DFT results

## Al3GaIn2P6 (Cm)
LDA results
formation energy: -0.42 eV per atom

## HfSr2GeO6 (Fm-3m)
r2SCAN+D3(BJ)-ATM results
static dielectric constant: 25.2

## ordered PbZr0.5Ti0.5O3 (P4mm)
HSE06 results
calculated smallest direct gap: 4.204 eV

## germanium monoselenide, two-dimensional (2D) nanosheet, uniaxial ε = +2.4% along the shortest lattice translation
SevenNet-0 (machine-learned potential) results
energy relative to the unstrained cell: 1.184 meV/atom
uniaxial stress, positive in tension: 0.406 N/m

## ordered AlTe0.375Se0.375S0.25 (Pm)
rSCAN results
hole mass (harmonic mean over directions): 0.337 m_e

## ZnB2I8 (P-3m1)
PBE+D3(BJ) results
hole mass (harmonic mean over directions): 1.206 m_e

## SnAu (P6_3/mmc), keeping the PtSn lattice
SCAN results
calculated band gap: 0.00 eV
measured: unstrained SnAu (B8_1, P63/mmc): band gap 0 eV (a metal, no gap)

## LaScO3 (P3m1)
PBE results
volume: 14.2 Å³ per atom
measured: LaScO3 (Pnma): volume 13.31 Å³/atom (diffraction)

## NaZnP (P4/nmm), +3% uniaxial strain along [001], other dimensions held
HSE06@PBE results
calculated smallest direct gap: 1.762 eV

## silicon dioxide (P1), biaxially strained by +1% in the (001) plane, cell otherwise fixed
LDA results
remark: doubtful
hole mass (harmonic mean over directions): 4.523 m_e

## diaspore (HAlO2) (Pnma)
PBEsol+D3(BJ) results
formation energy: -2.42 eV per atom
measured: formation enthalpy -1003 kJ/mol, or -2.598 eV/atom (powder, calorimetry of the decomposition)

## chalcopyrite zinc germanium arsenide
r2SCAN results
hole mass (harmonic mean over directions): 0.098 m_e
measured: hole mass 0.4 m_e (chalcopyrite)

## Nb3B4 (Immm), -2% equibiaxial strain in (001)
r2SCAN results
density of states within about 0.2 eV of the Fermi level: 0.275 states/eV per atom

## SnAlBa (P-6m2), keeping the BaAlGe lattice
rSCAN results
density of states within about 0.2 eV of the Fermi level: 0.435 states/eV per atom
mean Fermi velocity: 5.350 10⁵ m/s

## SnIn4Ag5 (Cm)
r2SCAN results
density: 8.601 g/cm³
mean distance to the nearest neighbour: 2.903 Å
lattice constant a: 19.45 Å
lattice constant b: 3.071 Å
lattice constant c: 7.226 Å
β of the conventional cell: 91.82 °

## LiBiTeO6 (Imma), +1.5% biaxial strain in the (001) plane
PBEsol results
remark: doubtful: the gap is so narrow that the bands may be inverted
electron effective mass: 0.40 electron masses